{"formula": "silver rhenium chloride (Ag₂ReCl₆)", "sg": "Fm3̄m, no. 225", "xc": "r2SCAN meta-GGA", "volume [Å³/atom]": 23, "experiment": "Ag2ReCl6 (R-3): volume 23.19 Å³/atom (293 K, diffraction)"}
{"formula": "Ir₄Se₃Br₆", "sg": "P1, no. 1", "xc": "r²SCAN+D4", "magnetic moment [μB/atom]": 0.0}
{"formula": "magnesium iron vanadium oxide (MgFe₃V₂O₈)", "sg": "C2/m, no. 12", "xc": "r2SCAN meta-GGA", "density [g/cm³]": 4.80, "energy above competing phases [meV/atom]": -6, "cohesive energy [eV/atom]": 5.62, "states at Fermi level [per eV per atom]": 0.54}
{"formula": "Tl2Au2HfSe4", "sg": "P42/nnm", "xc": "r²SCAN+rVV10", "formation energy [eV/atom]": -0.6}